{"compound": "Al3P2As", "space_group": "P3m1", "system": "under uniaxial strain of -1.5% in the [0001] direction", "method": "MS2", "energy relative to the unstrained cell [meV/atom]": 2.373, "uniaxial stress, positive in tension [GPa]": -2.333}
{"compound": "RuPtPdNi", "space_group": "Pmmm", "method": "PBEsol", "formation energy [eV/atom]": 0.13}
{"compound": "SrSnRhO4", "space_group": "I4mm", "method": "MACE-MPA-0 (machine-learned potential)", "remark": "without LO-TO splitting", "highest zone-center phonon frequency [cm-1]": 601}
{"compound": "Ba2HgZnO4", "space_group": "P2", "method": "MACE-MPA-0 (machine-learned potential)", "formation energy [eV/atom]": -1.84}
{"compound": "cubic perovskite lead titanate", "system": "optimization started from an orthorhombic Pmmm cell", "method": "LDA", "lowest optical phonon at the zone centre (negative if imaginary) [cm⁻¹]": -138.6, "mean electronic relative permittivity": 8.579, "observed": "PbTiO3 (P4mm): electronic permittivity = 6.25"}
{"compound": "GaP (gallium phosphide)", "space_group": "R-3m", "system": "under biaxial strain of +2.4% in the (0001) plane", "method": "r2SCAN", "volume [Å³/atom]": 21.2, "observed": "unstrained GaP (F-43m): volume = 20.24 Å³/atom (diffraction)"}
{"compound": "TiTaCSi", "space_group": "R3m", "method": "r2SCAN", "density of states within about 0.2 eV of the Fermi level [states/eV per atom]": 0.553, "mean Fermi velocity [10⁵ m/s]": 4.676}
{"compound": "Ta3Nb2VN6", "space_group": "Pm", "method": "PET-OMat-S (machine-learned potential)", "remark": "without LO-TO splitting", "highest zone-center phonon frequency [cm-1]": 647}
{"compound": "WTiSe2Te2", "space_group": "P-6m2", "method": "r2SCAN", "remark": "doubtful: it includes the strain energy of another functional's geometry", "formation energy [eV/atom]": -0.57}
{"compound": "TiTa6", "space_group": "R-3", "system": "+1.5% biaxial strain in the (0001) plane", "method": "PET-OMat-S (machine-learned potential)", "energy relative to the unstrained cell [meV/atom]": 4.315, "mean in-plane stress, positive in tension [GPa]": 2.585}
{"compound": "Ge8SiC", "space_group": "Imm2", "method": "PBE", "lattice constant a [Å]": 3.884, "lattice constant b [Å]": 3.888, "lattice constant c [Å]": 27.66, "density [g/cm³]": 4.938, "mean distance to the nearest neighbour [Å]": 2.360, "shortest distance from C to its first shell of neighbours [Å]": 2.205}
{"compound": "HgInSSe", "space_group": "P-6m2", "method": "r²SCAN+D3(BJ)", "remark": "doubtful: it includes the strain energy of another functional's geometry", "formation energy [eV/atom]": -0.32}
{"compound": "α-PbO2-type tin dioxide", "space_group": "Pbcn", "method": "r2SCAN", "volume [Å³/atom]": 11.9, "observed": "SnO2 (P42/mnm): volume = 11.92 Å³/atom (diffraction)"}
{"compound": "NbMoS4", "system": "freestanding sheet", "method": "PBE", "ionization energy [eV]": 5.89}
{"compound": "PtPdFe2", "space_group": "C2/m", "method": "PBEsol", "net magnetic moment [μB/atom]": 1.58}
{"compound": "Cu2AlGaO4", "space_group": "P-3m1", "method": "SevenNet-0 (machine-learned potential)", "remark": "without LO-TO splitting", "highest zone-center phonon frequency [cm-1]": 751}
{"compound": "PtNiAl2", "space_group": "Pmn21", "system": "under biaxial strain of -2% in the (100) plane", "method": "PBE", "computed band gap [eV]": 0.00}
{"compound": "Hf3ZrS6Se2", "space_group": "Pm", "method": "r²SCAN+rVV10", "hole mass (harmonic mean over directions) [m_e]": 0.593}
{"compound": "PbZrO3 (lead zirconate)", "space_group": "Pm-3m", "system": "under 5 GPa", "method": "r2SCAN", "volume [Å³/atom]": 13.9, "observed": "PbZrO3 (Pbam) at ambient pressure: volume = 14.27 Å³/atom (100 K, diffraction)"}
{"compound": "δ-niobium nitride", "method": "PET-OMat-S (machine-learned potential)", "remark": "without LO-TO splitting", "highest zone-center phonon frequency [cm-1]": 329}
{"compound": "SiGe", "space_group": "P63/mmc", "method": "PW91", "density of states within about 0.2 eV of the Fermi level [states/eV per atom]": 0.360, "mean Fermi velocity [10⁵ m/s]": 11.23}
{"compound": "GeSiCSn", "space_group": "R3m", "method": "PBEsol", "lattice constant a [Å]": 3.725, "lattice constant c [Å]": 18.36, "density [g/cm³]": 5.226, "mean distance to the nearest neighbour [Å]": 2.094, "shortest distance from Si to its first shell of neighbours [Å]": 1.889, "longest distance from Si to its first shell of neighbours [Å]": 1.889}
{"compound": "SnTiN2", "space_group": "R-3m", "system": "at 15 GPa", "method": "PBE", "remark": "doubtful", "density of states within about 0.2 eV of the Fermi level [states/eV per atom]": 0.164}
{"compound": "cubic BaSi2", "space_group": "P4132", "method": "PBEsol", "volume [Å³/atom]": 24.7, "observed": "BaSi2 (P-3m1): volume = 25.20 Å³/atom (diffraction)"}